Task: estimate the AK13 result for Zn2CdBeS4 (space group I-42m, no. 121).
Answer: theoretical electronic band gap 3.89 eV

Task: estimate the r2SCAN+D3(BJ) result for Au4S4I3Br (space group P1, no. 1).
Answer: hole eff. mass (directional harmonic avg.) 1.051 m₀, maximum zone-centre phonon frequency ω_max of the modelled cell 409.0 cm-1 and alloy formation enthalpy from the P-1 parent compounds AuSBr and AuSI 0.881 meV/atom

Q: What does DFT-HSE06 give for ZrSnO4 (space group P-421m) (2 + 2 superlattice)?
A: The theoretical electronic band gap is 4.49 eV.

Task: estimate the DFT-PBEsol result for CuLaSi (space group I-4m2, no. 119).
Answer: ρab (phonon-limited, 300 K) 86.02 μΩ-cm, phonon contribution to the c-axis resistivity at 300 K 133.2 μΩ-cm, dimensionless electron–phonon coupling λel-ph 0.627 and electron mean free path at 300 K 2.194 nm

Task: estimate the PET-OMat-S (machine-learned potential) result for Ta3Cu (space group P4/mmm).
Answer: G_VRH 57.10 GPa, Young's modulus E in the Hill approximation 155.0 GPa, C11 247.7 GPa, C12 201.1 GPa, C13 123.4 GPa and C33 252.9 GPa

Task: estimate the MVS result for BeCaBaN2 (space group Cmcm, no. 63) (remark: doubtful).
Answer: me* 0.89 m₀

Task: estimate the MACE-MPA-0 (machine-learned potential) result for CuNiZr4 (space group Cmmm, no. 65) (remark: without LO-TO splitting).
Answer: highest optical phonon frequency at Γ 196 cm-1

Q: What does DFT-r2SCAN give for VMn2 (space group I4/mmm) (remark: without LO-TO splitting)?
A: The highest optical phonon frequency at Γ is 356 cm-1.

Q: What does DFT-r2SCAN give for InCuHf (space group Immm, no. 71)?
A: The volume is 18.3 Å3/atom.

Task: estimate the DFT-HSE06 result for LaRh3Al2 (space group P6/mmm).
Answer: softest optical mode frequency at q = 0 (negative if unstable) 22.58 cm-1

Task: estimate the DFT-r2SCAN result for CaLiBi (space group I4/mmm).
Answer: volume 27.9 Å3/atom

Q: What does WC give for BiTeF (space group R-3m, no. 166)?
A: The theoretical direct gap Eg,dir is 1.073 eV.

Q: What does DFT-r2SCAN give for BaBi2O4 (space group Cmcm)?
A: The me* is 0.62 m₀.

Q: What does DFT-PBEsol give for Sn5GeSi3C (space group Cm, no. 8) ((001) plane strained biaxially by -1.5%)?
A: The volume is 24.2 Å3/atom.

Q: What does r2SCAN+rVV10 give for Co3Ni2Pt (space group P4/mmm, no. 123)?
A: The formation energy is 0.00 eV atom⁻¹.

Q: What does DFT-r2SCAN give for PtRh2LaB (space group P4/mmm, no. 123)?
A: The formation energy is -0.80 eV atom⁻¹.

Task: estimate the rigid-ion Morse (force field) result for barium zincate (BaZnO2) (space group Cmcm, no. 63) ((010) plane strained biaxially by +2%).
Answer: volume 15.8 Å3/atom
As measured, unstrained BaZnO2 (P3121) has a volume of 17.00 Å³/atom (diffraction).

Q: What does DFT-r2SCAN give for KNa4H5 (space group R-3m, no. 166)?
A: The volumetric mass density is 1.473 g/cm^3, the average nearest-neighbor distance is 2.464 angstrom, the a-axis length is 3.500 angstrom, the length of lattice vector c is 43.38 angstrom and the average of the 6 shortest interatomic distances from the Na site is 2.441 angstrom.

Q: What does DFT-HSE06 give for NbW3 (space group Pm-3n)?
A: The theoretical electronic band gap is 0.00 eV.

Task: estimate the r2SCAN+D3(BJ) result for Pt2SnS2Se4 (space group C2/m, no. 12).
Answer: formation energy -0.51 eV atom⁻¹

Q: What does DFT-PBEsol give for Sr2OsRuFe2Si4 (space group C222) (remark: not the ground state)?
A: The bulk modulus B is 92 GPa.

Q: What does DD-PBE0 give for CsNaSe (space group P-6m2) (on the lattice of CsNaS)?
A: The theoretical direct gap Eg,dir is 3.393 eV.

Q: What does r2SCANh give for AlKSbH (space group R3m, no. 160)?
A: The theoretical electronic band gap is 2.49 eV.

Task: estimate the DFT-PBEsol result for α-PbO2-type germanium oxide ([010], [100] shear strain component = +4.5%).
Answer: static dielectric constant κ 14.6
Experimentally, unstrained GeO2 (phase not stated) has a static permittivity of 7.44 (in the basal plane, 298 K, infrared).

Q: What does optB86b-vdW give for GaAuLi2 (space group F-43m, no. 216)?
A: The volume is 14.8 Å3/atom.
In the lab, it shows a volume of 14.81 Å³/atom (diffraction).

Q: What does r2SCAN+D3(BJ) give for Nb2Ta (space group Cmmm, no. 65)?
A: The volume is 17.7 Å3/atom.

Q: What does HISS give for Be2Cd2MgTe5 (space group I-4m2, no. 119)?
A: The theoretical direct gap Eg,dir is 2.779 eV and the hole eff. mass (directional harmonic avg.) is 0.344 m₀.

Q: What does DFT-r2SCAN give for HfLaAs2 (space group R-3m, no. 166)?
A: The intrinsic resistivity at 300 K is 22.2 μΩ-cm.

Q: What does DFT-PBEsol give for Li3NaH4Se4 (space group C2, no. 5)?
A: The volume is 18.9 Å3/atom.

Task: estimate the HSE12s result for PdNb2Si2 (space group Immm, no. 71) (+1.5% strain applied along the [100] axis).
Answer: theoretical electronic band gap 0.00 eV

Q: What does MACE-MPA-0 (machine-learned potential) give for SrB2SiO6 (space group R-3, no. 148)?
A: The G_VRH is 67.89 GPa, the Young's modulus E in the Hill approximation is 174.0 GPa, the C11 is 329.8 GPa, the C12 is 73.78 GPa, the C13 is 83.32 GPa and the C33 is 142.9 GPa.

Q: What does r2SCAN+D3(BJ) give for ZnTiO3 (space group Cmc21)?
A: The hole eff. mass (directional harmonic avg.) is 1.828 m₀.